Computed values

We ran DFT (PBEsol) on the (101) facet of intermetallic Mg2TiAu3 [P4/mmm] (6.0 Å thick layer) and found that its maximum site-projected spin moment is 0.758 μ_B. We ran HISS on the (110) facet of molybdenum gallium oxide MoGaO3 [C2/c] (13.4 Å thick layer) (remark: not the ground state) and found that its maximum site-projected spin moment is 2.022 μ_B. We ran r2SCAN meta-GGA on B1 Cr1 F6 Tl1 [P1] and found that its maximum site-projected spin moment is 3.702 μ_B and its median optical transition energy is 9.268 eV. In experiments on SrMnO3 (Pm-3m), the ordered moment is 2.6 μB (for Mn, 77 K, neutron diffraction). We ran HSE06 hybrid DFT on SrMnO3 [Pm-3m] and found that its maximum site-projected spin moment is 2.685 μ_B. When Ba1 Cr1 O7 P2 [P-1] is calculated with DFT (PBEsol), the maximum site-projected spin moment is 3.009 μ_B. We ran r2SCAN+D3(BJ) on Y2VO5 [C2/c] and found that its maximum site-projected spin moment is 0.751 μ_B. We ran r2SCAN meta-GGA on KPuCO5 [P63/mmc] and found that its maximum site-projected spin moment is 3.283 μ_B. We ran r2SCAN meta-GGA on the potassium lithium rhodium fluoride KLiRhF6 [P312] and found that its maximum site-projected spin moment is 0.657 μ_B.